[OFR2] As1 Mn1 Ru2 in Fm-3m: average volume per atom = 13.4 Å³/atom
[r²SCAN] ordered In0.25Ga0.75N in Cm: calculated band gap = 1.37 eV [observed: In0.25Ga0.75N (alloy, wurtzite, P63mc): band gap = 2.71 eV (film, spectroscopic ellipsometry)]
[HSE06] Fe3N (triiron nitride) in P6322 (remark: doubtful): average volume per atom = 11.3 Å³/atom [observed: volume = 10.58 Å³/atom (diffraction)]
[HSE06] BaLaIr in P3m1 (remark: without LO-TO splitting): highest optical phonon frequency at Γ = 133 cm⁻¹